DFT results

- rock-salt ScS in Fm-3m: MACE-MPA-0 (machine-learned potential) vL (polycrystal) 7.199 km s⁻¹, transverse wave speed cT in a polycrystalline solid 4.139 km s⁻¹, Debye temperature from elastic constants 525.9 K
- AlBaSiH in P3m1, under uniaxial strain of -0.8% in the [0001] direction: GLLB-SC calculated E_gap 1.59 eV
- ZrTaC2 in P4/mmm: r²SCAN calculated E_gap 0.00 eV
- zinc-blende BP, -4.5% biaxial strain parallel to (111), zero out-of-plane strain: GGA-PBEsol electron band mass 0.35 m_0; vs expt.: unstrained BP (zincblende, F-43m): electron mass = 0.67 m_e (300 K)
- B1 BaSe: GGA-PBEsol a-axis lattice constant 6.550 Å, crystallographic density Dx 5.113 g/cm^3, avg. NN distance rNN 3.275 Å; vs expt.: a = 6.593 Å (NaCl type, 298 K), density = 5.02 g/cm³ (cubic, 298 K)
- LiBGeO₄ in I-4: HSE06@PBE calculated minimum direct band gap 6.920 eV
- HfSiC2 in P3m1: GGA-PBEsol lowest zone-center optical phonon frequency (negative if imaginary) 160.9 cm-1, mean electronic dielectric constant ε∞ 11.99, orientation-averaged phonon thermal conductivity at 300 K 42.19 W m⁻¹ K⁻¹, lattice thermal conductivity κ⊥ (normal to c) at 300 K 49.49 W m⁻¹ K⁻¹, lattice thermal conductivity in the c direction at 300 K 27.57 W m⁻¹ K⁻¹, average lattice thermal conductivity of the isotopically pure crystal at 300 K 43.31 W m⁻¹ K⁻¹
- face-centered cubic Li: PET-OMat-S (machine-learned potential) structural energy difference ΔE relative to the bcc phase -1.23 meV/atom
- ordered LaSb₀.₂₅P₀.₇₅ in Pm-3m: WC (remark: doubtful: it includes the strain energy of another functional's geometry) energy of mixing ΔE_mix (reference states: LaP and LaSb, both in space group Fm-3m) 73.34 meV/atom
- sphalerite-type CdSe: GGA-PBEsol G_VRH 15.63 GPa, Hill-averaged Young's modulus 42.66 GPa, stiffness matrix element C11 64.49 GPa, stiffness matrix element C12 46.50 GPa, stiffness matrix element C44 22.63 GPa, highest Γ-point phonon frequency of the simulation cell 183.5 cm-1; vs expt.: CdSe (F-43m): Young's modulus = 53 GPa (film, on GaSb (211)B substrate, nanoindentation); CdSe (P63mc): shear modulus = 15.29 GPa (polycrystal, 295 K, from pulse-echo speeds of sound)
- InCuNi in I4mm: GGA-PBEsol bulk elastic modulus 141 GPa
- FeNbAs in F-43m: GGA-PBEsol bulk elastic modulus 209 GPa